Simulation summary

DFT-PBE run on rhombohedral Sn8Sb4BrCl3 [R-3m] finished: volume = 31 Å³ per atom
DFT (LDA) run on YScTa2O8 [P2] finished: volume = 12 Å³ per atom
DFT-PBEsol run on monoclinic GaSc3N4 [C2/m] (remark: doubtful: it relaxed to a cell whose proportions differ from the given one's by over 8%) finished: volume = 11 Å³ per atom
DFT-PBE run on In2Al2P3As [Amm2] finished: volume = 24 Å³ per atom
vdW-DF-cx run on tetragonal PbPd2Y2 [P4/mbm] finished: volume = 22 Å³ per atom [measured: volume 21.95 Å³/atom (diffraction)]
SevenNet-0 (machine-learned potential) run on TiO2-II [Pbcn] finished: volume = 11 Å³ per atom [measured: TiO2 (P42/mnm): volume 10.40 Å³/atom (diffraction)]
DFT-PBEsol run on trigonal Ga3AsSb2 [P3m1] finished: volume = 27 Å³ per atom
PET-OMat-S (machine-learned potential) run on cubic SiSn [F-43m] finished: volume = 28 Å³ per atom
SevenNet-l3i5 (machine-learned potential) run on orthorhombic perovskite ZrSrO3 [Pnma] finished: volume = 14 Å³ per atom [measured: volume 13.79 Å³/atom (diffraction)]
DFT-PBEsol run on tetragonal ZrHfSr2O6 [P4/mcc] finished: volume = 14 Å³ per atom
MACE-MPA-0+D3(BJ) (machine-learned potential) run on 2H-MnBaO3 [P63/mmc] (remark: not the ground state) finished: volume = 14 Å³ per atom [measured: volume 13.54 Å³/atom (diffraction)]
r²SCAN+D3(BJ) run on NbWS2Te2 [Cm] finished: volume = 22 Å³ per atom
PBEsol+D3(BJ) run on tetragonal ZnSO4 [I-4] (remark: doubtful: it relaxed to a cell whose proportions differ from the given one's by over 8%) finished: volume = 13 Å³ per atom [measured: ZnSO4 (Pnma): volume 11.48 Å³/atom (diffraction)]
SevenNet-l3i5 (machine-learned potential) run on cubic Rb2SiF6 [Fm-3m] finished: volume = 18 Å³ per atom
PW91 run on orthorhombic Mo2W [Fmmm] finished: volume = 16 Å³ per atom
rigid-ion Morse (force field) run on cubic Sn4Sr3BaO12 [Im-3m] finished: volume = 14 Å³ per atom